Simulation summary

- Ga6N5P (Cm), biaxial ε∥ = +3%, (001) plane: DFT-PBEsol maximum first-shell N–neighbour separation r_max 2.064 Å, strain along the (001) plane normal -2.234 %
- Cr2MnO4 (F-43m), biaxial ε∥ = +1%, (001) plane: DFT-PBEsol average volume per atom 10.5 Å^3/atom; vs experiment: unstrained Cr2MnO4 (Fd-3m): volume = 10.72 Å³/atom (diffraction)
- Ni2Au2In3Sn3 (P3m1), -0.8% biaxial strain in the (10-10) plane: SevenNet-l3i5 (machine-learned potential) elastic strain energy 0.642 meV per atom, average in-plane normal stress (+ tensile, − compressive) -0.598 GPa
- Al2NP (P3m1), biaxial ε∥ = -2.25%, (10-10) plane: DFT-PBE average volume per atom 14.8 Å^3/atom
- MnNaO2 (P2/c), (010) biaxial strain, ε∥ = -2.4%, ε⊥ = 0: DFT-PBEsol (remark: doubtful) effective mass of electrons 2.11 m0
- Cd5Se4Te (I-4m2): PET-OMat-S+D3(BJ) (machine-learned potential) C44 19.63 GPa, ν_VRH 0.369, polycrystalline longitudinal sound velocity 3.435 km/s, S-wave velocity of the polycrystalline material 1.567 km/s, Debye characteristic temperature from elastic data 169.5 K
- TaNb2N3 (P-6m2): DFT (LDA) average volume per atom 10.4 Å^3/atom
- Al3NiPt (P3m1), (11-20) biaxial strain, ε∥ = -1.5%, ε⊥ = 0: DFT-PBEsol average nearest-neighbor distance 2.432 Å, shortest Pt–X distance (X in the first shell) 2.461 Å, maximum first-shell Pt–neighbour separation r_max 2.812 Å